With HSE, we obtain for triclinic CaSrSi2N4 [P-1] a calculated minimum vertical gap between the valence and conduction bands of 4.90 eV.
With r²SCAN, we obtain for rhombohedral HfCaLi6O6 [R3] a ΔE_f of -2.5 eV atom⁻¹.
With r2SCAN+rVV10, we obtain for rhombohedral LuOBr [R-3m] a B_0 of 45 GPa.
Calculations on CeNi2Sn2 [P4/nmm] with r²SCAN yield a V/N of 20 Å³ per atom. Experiment gives CeNi2Sn2 (I4/mmm) a volume of 19.95 Å³/atom (diffraction).
With r²SCAN, we obtain for Cs2PbF6 [P-3m1] a ΔE_f of -2.7 eV atom⁻¹.
Calculations on CsFeCl4 [P21/c] with r2SCAN+U+rVV10 yield a largest atomic magnetic moment of 4.00 μB, a magnetisation μ_0M of 0.00 T and a lowest energy among non-FM spin configurations, referenced to FM of -115 meV per magnetic atom.
Calculations on I-WCu2S4 with HSEsol yield a V/N of 22 Å³ per atom.
With HSE, we obtain for trigonal WOsLiO6 [P321] a net magnetic moment μ of 0.0 μB/atom.